DFT results

At the DFT-r2SCAN level, orthorhombic AIS (010) (4.1 Å film) shows a surface energy of 0.39 J/m².

According to r2SCAN+D4, rhombohedral Bi (space group R-3m) has a volume of 35.8 Å³ per atom. Experiment gives it a volume of 34.99 Å³/atom (4 K, diffraction).

At the HSE06@PBE level, α-lanthanum(III) sulfide (010) (6.1 Å film) shows an ionization energy of 5.49 eV.

At the PBE+D3(BJ) level, a sheet of ZrSnSe4 (space group C2/m) (1 layer) shows a cleavage energy of 0.39 J/m².

At the HSE06@PBE level, Cd4TeS3 (space group P-43m) shows a theoretical band gap of 1.58 eV.

At the DFT-r2SCAN level, the (010) surface of InGaAl2N4 (space group Cm) (4.8 Å film) shows an ionization energy of 5.44 eV.

At the DFT-HSE06 level, the (001) surface of alpha-MgH2 (space group P42/mnm) (9.0 Å film) shows an ionization energy of 6.18 eV.

According to DFT-PBEsol, GaHgScO4 (11-20) (space group R3m) (5.0 Å film) has a mean distance to the nearest neighbour of 1.875 Å, a distance between the film's outermost nuclei of 5.598 Å and a shortest distance between two atoms of 1.776 Å.

At the DFT-PBEsol level, bcc iron (111) (space group Im-3m) (7.2 Å film) (remark: doubtful) shows a density of states within about 0.2 eV of the Fermi level of 1.203 states/eV per atom.

According to DFT-PBEsol, NbTaC2 (010) (space group C2/m) (7.9 Å film) has a density of states within about 0.2 eV of the Fermi level of 0.502 states/eV per atom.

According to PBEsol+D3(BJ), GaAlO3 (space group R32) (remark: doubtful: it includes the strain energy of another functional's geometry) has a formation energy of -2.54 eV per atom.

At the DFT-PBEsol level, an As substitutional on Si (As_Si) (site 2 of 2) in SnGe5Si2 (space group P3m1) (1 in 8) shows a substitution energy of 0.28 eV.

According to MACE-MPA-0 (machine-learned potential), In4AuCo (space group R-3m) has a formation energy of -0.11 eV per atom.

At the PET-MAD-S 1.6 (machine-learned potential) level, a neutral N vacancy (next to 1 Hf, 3 Ti and 2 Zr) in HfZrTi2N4 (space group I-4m2) (32-atom cell, from the pure elements) shows a formation energy of 2.92 eV.

At the DFT-PBEsol level, an Ag substitutional on As (Ag_As) in LaBa3As2 (space group C2/m) (1 in 10) shows a substitution energy of 2.93 eV.

At the DFT-PBE level, CuPdIr2B2 (space group Cc) shows a mean distance from Cu to its 3 nearest neighbours of 2.371 Å.

According to rVV10, an In substitutional on Sn (In_Sn) in SnZrTe4 (space group P-3m1) (1 in 4) has a density of states within about 0.4 eV of the Fermi level of 0.465 states/eV per atom.

At the PET-OMAD-S (machine-learned potential) level, copper monoselenide (space group P4/nmm) (remark: doubtful: it includes the strain energy of another functional's geometry) shows a formation energy of -0.09 eV per atom. When CuSe (P63/mmc) is measured, the formation enthalpy is -39.6 kJ/mol (at 298 K, by calorimetry).

According to r2SCAN+D4, an isolated sheet of GaInS2 (space group R3m) (2 layers) (remark: doubtful) has an electron affinity of 4.70 eV.

According to MACE-MPA-0 (machine-learned potential), LaScO3 (space group P21/m) has a shear modulus (Hill average) of 43.85 GPa, a Young's modulus (Hill average) of 114.2 GPa, a highest zone-centre vibration of the computed cell of 580.6 cm⁻¹, a Poisson's ratio (Hill average) of 0.302, a longitudinal speed of sound in a polycrystal of 5.713 km/s and a transverse speed of sound in a polycrystal of 3.044 km/s.

At the DFT-PBE level, SrMg2Bi2 (space group P-3m1) shows a formation energy of -0.60 eV per atom.

At the PW91 level, rutile osmium dioxide (001) (9.6 Å film) shows a theoretical band gap of 0.00 eV.

According to DFT-r2SCAN, GaLiCs2F6 (space group P-3m1) has a formation energy of -3.08 eV per atom.

According to PBE+D3(BJ), Ga2SbAs (space group P4mm) (remark: doubtful) has a density of states within about 0.2 eV of the Fermi level of 0.244 states/eV per atom and a mean Fermi velocity of 5.283 10⁵ m/s.